GGA-PBE run on LaIrGe (I41md) finished: ΔE_f = -0.83 eV atom⁻¹
MACE-MPA-0 (machine-learned potential) run on InNaO (P4/mmm) finished: volume per atom = 16.7 Å³/atom
DFT-LDA run on trigonal Te (remark: doubtful: the gap is so narrow that the bands may be crossed or inverted) finished: calculated E_g = 0.09 eV; vs observed: band gap = 0.33 eV (0 K)
r²SCAN run on Ba3Ca (Pm-3m) finished: density = 3.093 g/cm3, average nearest-neighbor distance ⟨d_NN⟩ = 4.411 Å, unit cell dimension a = 6.238 Å, shortest interatomic distance involving Ca = 4.411 Å
GGA-PBEsol run on rhombohedral Bi, -0.5% isotropic strain within the (0001) plane finished: volume per atom = 34.3 Å³/atom; vs observed: unstrained Bi (R-3m): volume = 35.38 Å³/atom (diffraction)
rev-vdW-DF2 run on MoSe8W3 (Pmm2), +3% isotropic strain within the (010) plane finished: maximum first-shell Se–neighbour separation r_max = 2.569 Å, strain along the (010) plane normal = -1.337 %
PET-OMat-S (machine-learned potential) run on PtPdNi2Ge4 (Pm), -2% biaxial strain in the (001) plane finished: volume per atom = 15.1 Å³/atom
GGA-PBEsol run on Al8Cd2NiPt (P2/m), +1.5% isotropic strain within the (001) plane finished: maximum first-shell Pt–neighbour separation r_max = 2.613 Å, strain along the (001) plane normal = -1.428 %